Computed values

When KHF<sub>2</sub> (potassium bifluoride) (space group R-3m) is calculated with r²SCAN, the formation energy is -2.41 eV/atom. As measured, KHF2 (I4/mcm) has a formation enthalpy of -927.8 kJ/mol (298.15 K, evaluated thermochemical table).

When ScHf<sub>3</sub>N<sub>4</sub> (space group Cmmm) is calculated with r²SCAN, the formation energy is -2.01 eV/atom.

When MgTaZn (space group P4/nmm) is calculated with MACE-MPA-0 (machine-learned potential), the formation energy is 0.04 eV/atom.

When Ba<sub>4</sub>SnGeSeS<sub>7</sub> (space group P1) is calculated with vdW-DF3-opt1, the formation energy is -1.58 eV/atom.